PBEsol predicts that LiLaAg2 (P4/mmm) has a theoretical E_gap of 0.00 eV.
r2SCAN+D4 gives ordered Mg0.5Hg0.5O (P3m1) a stiffness matrix element C44 of 5.31 GPa, a S-wave velocity of the polycrystalline material of 1.318 km s⁻¹ and a Debye temperature from elastic wave velocities of 184.6 K.
TPSS predicts that IrNi3Si8 (P4/mmm) has a D(E) averaged from about 0.4 eV below to about 0.4 eV above E_F of 0.195 states/eV per atom.
r²SCAN gives Al3B5Sb8 (P3m1) a D(E) averaged from about 0.4 eV below to about 0.4 eV above E_F of 0.351 states/eV per atom.
PBE0@PBE gives LiGaSn2As4 (I-4) (at 3 GPa) a theoretical smallest valence-to-conduction band gap at the same k-point of 1.586 eV.
PBE+U predicts that rock-salt MnSe (remark: not the ground state) has a magnetic moment of 2.50 μB/atom.
SevenNet-0 (machine-learned potential) gives LaCaAlTiO6 (F-43m) (remark: without LO-TO splitting) a top zone-centre optical mode of 819 1/cm.
MACE-MPA-0 (machine-learned potential) gives EuS (Fm-3m) a formation energy from the elements of -2.17 eV/atom. In experiments on it, the formation enthalpy is -106.7 kcal/mol (298 K).
PBEsol gives Li2TaSbO6 (R-3) (remark: without LO-TO splitting) a top zone-centre optical mode of 849 1/cm.
PBEsol gives MgTe (P63mc) a min. optical phonon freq. at Γ (imag. as negative) of 28.57 1/cm and an orientationally averaged electronic relative permittivity ε_r,∞ of 5.585.
PBEsol predicts that LaYTa2O8 (P2) (-1% (010) biaxial strain) has a longest center-to-vertex distance in the Ta coordination polyhedron of 2.197 angstrom and a lattice strain perpendicular to the (010) planes of 1.041 %.
PBE predicts that NiTi (P21/m) (remark: without LO-TO splitting) has a top zone-centre optical mode of 241 1/cm.
HSE06@PBE predicts that PbCdF4 (P4/mmm) has a theoretical E_gap of 4.38 eV.
SevenNet-0 (machine-learned potential) predicts that Sn3SiO8 (R-3) has a min. optical phonon freq. at Γ (imag. as negative) of 74.79 1/cm.
r2SCAN+rVV10 gives Ca2NF (P-3m1) a theoretical E_gap of 1.82 eV.
MACE-MPA-0 (machine-learned potential) gives Mg3CoF8 (Cmmm) (+2% (100) biaxial strain) a strain energy of 6.387 meV/atom and an average in-plane normal stress (+ tensile, − compressive) of 4.236 GPa.
PBEsol gives GeBiSbS4 (I-4m2) a formation energy from the elements of -0.23 eV/atom.
PBEsol predicts that CsCl-type KBr (at 8 GPa) has an orientationally averaged electronic relative permittivity ε_r,∞ of 3.382, a long-wavelength index of refraction (isotropic average) of 1.839 and a linear birefringence (e-ray index minus o-ray index) of 0.000. When KBr (Fm-3m) at ambient pressure is measured, the electronic permittivity is 2.34 and the refractive index is 1.54 (IR window material).
PBE gives Pb2GaSbO6 (P4/mmm) a mean atomic volume of 13.0 Å³/atom.
PBE gives LaYAl2O6 (I-42m) (-2% (001) biaxial strain) a lattice strain perpendicular to the (001) planes of 1.563 %.
PET-OMat-S (machine-learned potential) gives CoAg2Cu (P-6m2) (-0.5% (0001) biaxial strain) a mean atomic volume of 14.6 Å³/atom.
MACE-MPA-0 (machine-learned potential) predicts that rhombohedral LaGaO3 (R-3c) (+1.5% biaxial strain in the (0001) plane, other dimensions held) has a strain energy of 6.968 meV/atom and an average in-plane normal stress (+ tensile, − compressive) of 5.934 GPa.
HSE06 gives a two-dimensional (2D) nanosheet of InB2N3 (uniaxial strain ε_yy = +1.5%, y in-plane and ⊥ shortest lattice vector) a conduction band minimum below the vacuum level of 1.59 eV.
r²SCAN predicts that L10 NiCu (P4/mmm) (-2.4% biaxial strain in (001), no Poisson relaxation) has a min. optical phonon freq. at Γ (imag. as negative) of 209.6 1/cm.
PBE predicts that a sheet of Al2BN3 (+2% biaxial strain in its plane) has a strain energy of 20.68 meV/atom and an average in-plane stress (tensile positive) of 4.449 N/m.
GFN1-xTB (tight binding) gives NaAg3I4 (P-43m) (+0.75% (001) biaxial strain) a mean atomic volume of 37.0 Å³/atom.
r²SCAN predicts that high quartz (SiO2) (+2% biaxial strain in (10-10), no Poisson relaxation) (remark: doubtful) has a strain energy of 10.46 meV/atom.
r²SCAN predicts that Hf2SnSiO8 (I-4m2) (ε_[110] = -1.2%, uniaxial) has a mean atomic volume of 11.9 Å³/atom.
LDA predicts that rock-salt TaC (Fm-3m) has a mean atomic volume of 10.7 Å³/atom. In the lab, it shows a volume of 11.04 Å³/atom (diffraction).
PBEsol predicts that MnFeNi2 (Pmmm) (+0.8% biaxial strain in the (001) plane) (remark: not the ground state) has a longest center-to-vertex distance in the Fe coordination polyhedron of 2.492 angstrom and a lattice strain perpendicular to the (001) planes of -0.380 %.
PBEsol predicts that ordered Zr0.5Hf0.5O2 (I-4m2) (-1.5% (001) biaxial strain) has a min. optical phonon freq. at Γ (imag. as negative) of 108.2 1/cm, an orientationally averaged electronic relative permittivity ε_r,∞ of 4.295, a long-wavelength index of refraction (isotropic average) of 2.072 and a linear birefringence (e-ray index minus o-ray index) of -0.039.
PBE+D3(BJ) gives LiCuBr2 (P-4m2) (+1.5% (001) biaxial strain) a min. optical phonon freq. at Γ (imag. as negative) of 72.44 1/cm, an orientationally averaged electronic relative permittivity ε_r,∞ of 4.116 and a long-wavelength index of refraction (isotropic average) of 2.029.